Simulation summary

Within HSEsol, the (100) surface of Zn5Se4Te (space group I-4m2) (4.1 Å film) is found to have an ionization potential (IP) of 5.9 eV.
Within HSE06@PBE, a 2D form of orthorhombic MoSeTe (space group Pmma, orthorhombic) (1 layer) is found to have a computed direct gap Eg,dir of 1.757 eV.
Within SevenNet-l3i5 (machine-learned potential), cubic ordered In₀.₇₅Ga₀.₂₅N (space group P-43m, cubic) is found to have a bulk elastic modulus of 138 GPa.
Within DFT-PBEsol, orthorhombic Y₄SO₅ (space group P2₁2₁2, orthorhombic) (remark: doubtful: the cell and its end members may not have kept one structure) is found to have a formation energy referenced to the Pbcn phases of Y₂O₃ and Y₂S₃ of 59.47 meV per atom.
Within DFT-PBEsol, Ge-site Au (Au_Ge) in α-GeTe (space group R3m, rhombohedral) (under -1.6% of biaxial strain in the (0001) plane, 12.5% Au) is found to have a cell parameter a of 4.096 Å, a cell parameter along the c axis of 10.33 Å, an average distance from the dopant site to its 6 nearest neighbors of 2.913 Å and a relative variation of the volume per atom of -2.315 %.
The (11-20) surface of Zn2STe (space group R3m) (6.1 Å film) was studied in DFT-PBE (remark: doubtful: it includes the strain energy of another functional's geometry), where its γ_surf equals 0.2 J m⁻².
Within DFT-PBEsol, cubic Na₃AuO (space group Pm-3m, cubic) is found to have a bulk elastic modulus of 35 GPa.
Within DFT-PBEsol, a (100) film of TiSi (about 7 Å thick, with Zr for the outermost Ti) is found to have an average distance from each atom to its closest neighbor of 2.659 Å, a geometric thickness (center to center of the outermost atoms) of 5.786 Å and a nearest-neighbour distance from a substitution site to the rest of the slab of 2.725 Å.
A (110) slab of orthorhombic Mn₂PtNi (space group Pmmm, orthorhombic) (8.3 Å film) was studied in DFT (LDA) (remark: doubtful), where its E_vac − EF equals 5.6 eV.
monoclinic LaScO₃ (space group C2/m, monoclinic) was studied in MS2 (remark: doubtful: it includes the strain energy of another functional's geometry), where its ΔEf equals -3.6 eV atom⁻¹.
Within PET-OMat-S (machine-learned potential), a neutral Al vacancy in GaAlAsSb (space group R3m) (28-atom cell, from the pure elements) is found to have a defect formation enthalpy ΔHf of 2.2 eV.
Si-site Sn (Sn_Si) (next to 1 Co, 3 Si and 3 V) in trigonal VCo₂Si₆ (space group P-3m1, trigonal) (1 in 24) was studied in DFT (LDA) (remark: doubtful: it includes the strain energy of another functional's geometry), where its ΔE_sub equals 1.1 eV.
tetragonal In₄AsP₂Sb (space group P-42m, tetragonal) was studied in DFT-PBEsol, where its volume per atom equals 28 Å³ per atom.
Ga-site Sn (Sn_Ga) (site 1 of 3) in rhombohedral ordered Ga₁.₅Al₀.₅O₃ (space group R3, rhombohedral) (1 in 12) was studied in DFT-PBE, where its ΔE_sub equals 2.7 eV.
Within DFT-r2SCAN, a (100) slab of monoclinic ZrO₂ (space group P2₁/c, monoclinic) (5.1 Å film) is found to have a CBM depth below vacuum of 3.8 eV. Experiment gives ZrO2 (phase not stated) an electron affinity of 2.5 eV.
A (010) slab of orthorhombic RuIrO₄ (space group Cmmm, orthorhombic) (9.5 Å film) was studied in DFT (LDA), where its density of states N(E) averaged over approximately EF ± 0.2 eV equals 0.562 states/eV per atom.
A neutral Ga antisite on the Sb site (Ga_Sb) (next to 1 Ga and 3 In) in CuPt-ordered In₀.₅Ga₀.₅Sb (space group R3m, rhombohedral) (28-atom cell, from the pure elements) was studied in SevenNet-0 (machine-learned potential), where its defect formation enthalpy ΔHf equals 0.7 eV.
A (110) slab of Pd (12.3 Å film) was studied in DFT-PBEsol, where its average distance from each atom to its closest neighbor equals 2.693 Å, its slab thickness between the outermost nuclei equals 10.80 Å and its minimum interatomic distance equals 2.670 Å.
triclinic Ga₆P₃Sb₂As (space group P1, triclinic) was studied in DFT-HSE06, where its computed max. energy gap near EF equals 1.227 eV and its computed energy separation between the highest filled and lowest empty states equals 1.227 eV.
Within DFT-PBEsol, a neutral interstitial H atom (Hᵢ) in rhombohedral ScAl₂GaO₆ (space group R3, rhombohedral) (40-atom cell) is found to have a computed max. energy gap near EF of 3.946 eV and a computed energy separation between the highest filled and lowest empty states of 0.000 eV.
The (110) surface of CsI (space group Fm-3m) (16.7 Å film) was studied in DFT-r2SCAN (remark: doubtful: it includes the strain energy of another functional's geometry), where its γ_surf equals 0.2 J m⁻².
Within DFT-PBEsol, monoclinic ordered In₀.₇₅Al₀.₂₅As (space group Cm, monoclinic) is found to have a computed band gap of 0.3 eV.
Within HSE06@PBE, trigonal ordered W₀.₅Mo₀.₅Te₂ (space group P-3m1, trigonal) is found to have a computed max. energy gap near EF of 1.113 eV and a computed energy separation between the highest filled and lowest empty states of 1.113 eV.
pyrite-type PdSb₂ was studied in PET-MAD-S 1.6 (machine-learned potential), where its volume per atom equals 23 Å³ per atom. Measurements on it find a volume of 22.45 Å³/atom (diffraction).